First-principles data

AlGa5InAs7 (Cm, no. 8), S_As defect (site 7 of 7), on 1 of 21 sublattice sites | r2SCAN+D4 | theoretical widest gap near the Fermi level: 0.898 eV | theoretical gap between filled and empty levels: 0.000 eV
MgZn2S2Se (Cm), Te substituting for S (next to 1 Mg and 3 Zn), 1 in 12 | evGW@r2SCAN | theoretical widest gap near the Fermi level: 3.709 eV | theoretical gap between filled and empty levels: 3.709 eV
ZrSnS3Se (P3m1) | mTASK | theoretical widest gap near the Fermi level: 1.410 eV | theoretical gap between filled and empty levels: 1.410 eV
Ga2Na2GeS6 (Fdd2, no. 43), Si_Ge defect, on 1 of 4 sublattice sites | r2SCAN+rVV10 | theoretical widest gap near the Fermi level: 3.244 eV | theoretical gap between filled and empty levels: 3.244 eV; vs measured: undoped Ga2Na2GeS6 (orthorhombic, Fdd2): band gap 3.29 eV
MoCs2OBr5 (I4mm, no. 107) | PBEsol | theoretical widest gap near the Fermi level: 0.454 eV | theoretical gap between filled and empty levels: 0.454 eV
zinc-blende ZnSe (F-43m, no. 216), Te_Se defect, on 1 of 16 sublattice sites | HSE12 | theoretical widest gap near the Fermi level: 2.664 eV | theoretical gap between filled and empty levels: 2.664 eV; vs measured: undoped ZnSe (zincblende, F-43m): band gap 2.7 eV (298 K)
Fr2Zn2Te3 (P-1) | r2SCAN+SOC | theoretical widest gap near the Fermi level: 0.779 eV | theoretical gap between filled and empty levels: 0.779 eV
Y6MoO12 (R-3), Ti substituting for Y, 1 in 12 | r²SCAN | theoretical widest gap near the Fermi level: 2.150 eV | theoretical gap between filled and empty levels: 0.470 eV
Ta3LaO9 (Pnma, no. 62), v_O⁰ defect (site 4 of 6), supercell of 52 atoms | MS0 | theoretical widest gap near the Fermi level: 2.574 eV | theoretical gap between filled and empty levels: 0.284 eV; vs measured: undoped Ta3LaO9 (perovskite): band gap 3.87 eV
SrCa3O4 (Pm-3m) | r2SCAN+D3(BJ) | theoretical widest gap near the Fermi level: 3.884 eV | theoretical gap between filled and empty levels: 3.884 eV
Al3GaP2As2 (Cmm2, no. 35), P_As⁰ defect, supercell of 32 atoms | OFR2 | theoretical widest gap near the Fermi level: 1.442 eV | theoretical gap between filled and empty levels: 1.442 eV
ilmenite-type SnZnO3 (R-3, no. 148), C_Zn defect, on 1 of 8 sublattice sites | PBE0 (remark: doubtful) | theoretical widest gap near the Fermi level: 2.241 eV; vs measured: undoped SnZnO3 (R-3): optical gap 3.7 eV (at an unstated temperature, by optical absorption)
SrP3 (C2/m) | HSE06 | theoretical widest gap near the Fermi level: 0.985 eV | theoretical gap between filled and empty levels: 0.985 eV
Sc3NO3 (P21/m, no. 11) | HSE06 | theoretical widest gap near the Fermi level: 2.450 eV | theoretical gap between filled and empty levels: 2.450 eV
SeO2 (Pmc21, no. 26) | GW (G₀W₀@r2SCAN) | theoretical widest gap near the Fermi level: 5.153 eV | theoretical gap between filled and empty levels: 5.153 eV
scheelite-type VLuO4, Dy_Lu defect, doped with 25% dysprosium | HSE06 (remark: doubtful) | theoretical widest gap near the Fermi level: 4.174 eV | theoretical gap between filled and empty levels: 4.174 eV; vs measured: undoped VLuO4 (I41/amd): band gap 3.76 eV (optical absorption)
Pb2RbBr5 (I4/mcm, no. 140), v_Pb⁰ defect, supercell of 32 atoms | N12 | theoretical widest gap near the Fermi level: 1.500 eV | theoretical gap between filled and empty levels: 1.500 eV; vs measured: undoped Pb2RbBr5 (I4/mcm): optical gap 3.47 eV (polarized optical absorption edge)
HgCd2STe2 (I-4m2, no. 119), Te_Cd⁰ defect, supercell of 30 atoms | HSE06 | theoretical widest gap near the Fermi level: 0.237 eV | theoretical gap between filled and empty levels: 0.000 eV
cristobalite-like GeSe2 (I-42d), Mg substituting for Ge, 25% Mg | GW (G₀W₀@r2SCAN) | theoretical widest gap near the Fermi level: 1.802 eV | theoretical gap between filled and empty levels: 1.802 eV; vs measured: undoped GeSe2 (amorphous): optical gap 2.2 eV (optical absorption)
Hf2CuLaN4 (Cmcm, no. 63), Y_La defect, on 1 of 6 sublattice sites | r2SCAN50 | theoretical widest gap near the Fermi level: 3.269 eV | theoretical gap between filled and empty levels: 3.269 eV
Co2P2O7 (C2/m), Zn substituting for Co, 1 in 6 | HSE03 | theoretical widest gap near the Fermi level: 4.448 eV | theoretical gap between filled and empty levels: 4.448 eV | net spin moment of the cell: 15 μB | largest spin moment on one atom: 2.723 μB
3R beta-CuCNS (R3m, no. 160), Te_N defect, on 1 of 13 sublattice sites | HSE06 | theoretical widest gap near the Fermi level: 1.154 eV | net spin moment of the cell: 1 μB | largest spin moment on one atom: 0.357 μB; vs measured: CuCNS (β, R3m): optical gap 3.6 eV (p-type, absorption edge at 345 nm, diffuse reflectance)
Zn4SSeTe2 (I-4, no. 82), O_Se defect, on 1 of 4 sublattice sites | r²SCAN | theoretical widest gap near the Fermi level: 1.360 eV | theoretical gap between filled and empty levels: 1.360 eV
PtFeZr2Sb2 (I-42d, no. 122) | HSE06 | theoretical widest gap near the Fermi level: 1.540 eV | theoretical gap between filled and empty levels: 1.540 eV
Al3Ga2N5 (I-4m2, no. 119), v_N⁰ defect (next to 4 Ga), supercell of 50 atoms | HSE06 | theoretical widest gap near the Fermi level: 2.156 eV | theoretical gap between filled and empty levels: 1.111 eV | net spin moment of the cell: 1 μB | largest spin moment on one atom: 0.040 μB; vs measured: Al3Ga2N5 (alloy, P63mc): band gap 5.0 eV (film, 10 K, band-edge photoluminescence peak)
SnGe2STe2 (Pm, no. 6), Li_Sn defect (next to 3 S and 3 Te), on 1 of 4 sublattice sites | HSE06 | theoretical widest gap near the Fermi level: 0.451 eV | theoretical gap between filled and empty levels: 0.000 eV
Al3Ga5As7Sb (Pm, no. 6), Be_Al defect (site 1 of 3), on 1 of 6 sublattice sites | HSE06 | theoretical widest gap near the Fermi level: 1.167 eV | theoretical gap between filled and empty levels: 0.000 eV
Al4GaInSb6 (P1, no. 1) | r2SCAN+SOC | theoretical widest gap near the Fermi level: 0.702 eV | theoretical gap between filled and empty levels: 0.702 eV
Ca2CrPO7 (Cm), neutral Ca vacancy, 33-atom cell | HSE06 | theoretical widest gap near the Fermi level: 1.668 eV | theoretical gap between filled and empty levels: 0.787 eV | net spin moment of the cell: 1 μB | largest spin moment on one atom: 0.796 μB
VZr2NaF11 (C2/m, no. 12), O_F defect (site 4 of 5), on 1 of 22 sublattice sites | r²SCAN | theoretical widest gap near the Fermi level: 2.025 eV | theoretical gap between filled and empty levels: 0.000 eV
GeSi5 (P-6m2), neutral O interstitial, 48-atom cell | DD-RSH-CAM | theoretical widest gap near the Fermi level: 0.768 eV | theoretical gap between filled and empty levels: 0.768 eV
IrCaSr3O6 (R-3c, no. 167), N_O defect, on 1 of 24 sublattice sites | HISS (remark: doubtful: the cell isn't fully relaxed) | theoretical widest gap near the Fermi level: 2.351 eV | theoretical gap between filled and empty levels: 2.351 eV | net spin moment of the cell: 5 μB | largest spin moment on one atom: 0.699 μB